Simulation summary

SnGeF6 [R-3] by DFT (r2SCAN) => computed smallest direct band-gap energy Eg,dir 4.70 eV
ZnAlPS [Pmn21, #31] by hybrid DFT (HSE06) => computed smallest direct band-gap energy Eg,dir 2.93 eV
Hf2N2Po [P21/c, #14] by hybrid DFT (HSE06) => computed smallest direct band-gap energy Eg,dir 0.78 eV, computed energy gap including spin-orbit interaction 0.35 eV
EuAg12Cd5Sn5SiTe12Se12 [C2, #5] by hybrid DFT (HSE06) => computed smallest direct band-gap energy Eg,dir 0.65 eV
Ag2GeS3 [Cc, #9] by hybrid DFT (HSE06) => computed smallest direct band-gap energy Eg,dir 2.17 eV, computed energy gap including spin-orbit interaction 2.04 eV; vs experiment: Ag2GeS3 (Cmc21): smallest direct gap = 2.13 eV (powder, UV-vis diffuse reflectance), optical gap = 2.04 eV (extrapolated as for an indirect gap, at an unstated temperature, by diffuse reflectance, on a polycrystalline sample)
CaRu2O6 [P-31m, #162] by hybrid DFT (HSE06) => computed smallest direct band-gap energy Eg,dir 2.52 eV
BiInF8 [P-1, #2] by HSE06+D3 => computed smallest direct band-gap energy Eg,dir 4.48 eV, computed energy gap including spin-orbit interaction 4.48 eV, crystallographic density Dx 5.08 g/cm^3, energy above the convex hull of competing phases 18 meV per atom
AgBeAlTe3 [P21, #4] by hybrid DFT (HSE06) => computed smallest direct band-gap energy Eg,dir 2.76 eV
TlBiMoO5 [P-1] by DFT (PBEsol) => computed smallest direct band-gap energy Eg,dir 2.80 eV
RbAl9Ti2O18 [P-3m1, #164] by hybrid DFT (HSE06) => computed smallest direct band-gap energy Eg,dir 6.05 eV
famatinite In0.25Ga0.75As by HSE06+D3 => computed smallest direct band-gap energy Eg,dir 1.25 eV, computed energy gap including spin-orbit interaction 1.13 eV, crystallographic density Dx 5.56 g/cm^3, energy above the convex hull of competing phases 12 meV per atom; vs experiment: In0.25Ga0.75As (alloy, F-43m): band gap = 1.18 eV (film, strained on GaAs, optical measurement)
Ba2Sr2Ni8CrV7O32 [P1, #1] by r2SCAN+U => computed smallest direct band-gap energy Eg,dir 0.97 eV, computed energy gap including spin-orbit interaction 0.97 eV
Na2AcNiAl21O35 [P-1] by hybrid DFT (HSE06) => computed smallest direct band-gap energy Eg,dir 5.09 eV
RbScTe2 [P63/mmc, #194] by hybrid DFT (HSE06) => computed smallest direct band-gap energy Eg,dir 2.31 eV, computed energy gap including spin-orbit interaction 1.32 eV
Ba4Sr4Ca4H5F19 [P-42m] by hybrid DFT (HSE06) => computed smallest direct band-gap energy Eg,dir 4.84 eV, computed energy gap including spin-orbit interaction 4.84 eV, energy above the convex hull of competing phases 46 meV per atom
Ca3ScAlSiS8 [Pc, #7] by hybrid DFT (HSE06) => computed smallest direct band-gap energy Eg,dir 3.83 eV
Al4CO4 [P21, #4] by hybrid DFT (HSE06) => computed smallest direct band-gap energy Eg,dir 3.75 eV
CaMg2F6 [C2/m, #12] by r2SCAN0 => computed smallest direct band-gap energy Eg,dir 10.71 eV, crystallographic density Dx 2.91 g/cm^3, energy above the convex hull of competing phases 39 meV per atom
CsScSe2 [P63/mmc] by r2SCAN+rVV10 => computed smallest direct band-gap energy Eg,dir 2.44 eV
Rb4CaF6 [R-3c, #167] by hybrid DFT (HSE06) => computed smallest direct band-gap energy Eg,dir 8.11 eV
Hf3GeO8 [I-42m, #121] by hybrid DFT (HSE06) => computed smallest direct band-gap energy Eg,dir 6.56 eV, computed energy gap including spin-orbit interaction 6.35 eV
chalcopyrite CuGaS2 by hybrid DFT (HSE06) => computed smallest direct band-gap energy Eg,dir 2.20 eV, computed energy gap including spin-orbit interaction 2.20 eV; vs experiment: band gap = 2.38 eV (chalcopyrite, 298 K), band gap = 2.5 eV (chalcopyrite, 298 K, direct)
Li2TiN2 [I41/acd, #142] by hybrid DFT (HSE06) => computed smallest direct band-gap energy Eg,dir 2.70 eV
InPaN2 [R-3m, #166] by hybrid DFT (HSE06) => computed smallest direct band-gap energy Eg,dir 1.65 eV, computed energy gap including spin-orbit interaction 1.26 eV
SbB3O6 [C2, #5] by HSEsol => computed smallest direct band-gap energy Eg,dir 5.79 eV, computed energy gap including spin-orbit interaction 5.28 eV, crystallographic density Dx 3.82 g/cm^3, energy above the convex hull of competing phases -11 meV per atom
wurtzite-derived Zn2SbN3 by hybrid DFT (HSE06) => computed smallest direct band-gap energy Eg,dir 1.51 eV, computed energy gap including spin-orbit interaction 1.51 eV; vs experiment: Zn2SbN3 (alloy, P63mc): band gap = 1.55 eV (film, 4.25 K, near-band-edge photoluminescence)
Tl2ZnTe2 [P42/mcm, #132] by hybrid DFT (HSE06) => computed smallest direct band-gap energy Eg,dir 1.41 eV
WSi2O6 [C2/c, #15] by r2SCAN+U => computed smallest direct band-gap energy Eg,dir 1.93 eV
Cd9(OH)2I2Cl4F10 [P-3m1, #164] by HSE06+D3 => computed smallest direct band-gap energy Eg,dir 2.10 eV, crystallographic density Dx 5.51 g/cm^3
Cs2LaNdSe4 [P2/m, #10] by hybrid DFT (HSE06) (remark: 4f levels left out) => computed smallest direct band-gap energy Eg,dir 2.73 eV, computed energy gap including spin-orbit interaction 2.58 eV
EuIn17SbSe8S9 [P3m1, #156] by hybrid DFT (HSE06) => computed smallest direct band-gap energy Eg,dir 1.49 eV
Rh4Zr3Te4 [P-43m, #215] by DFT (r2SCAN) => computed smallest direct band-gap energy Eg,dir 1.18 eV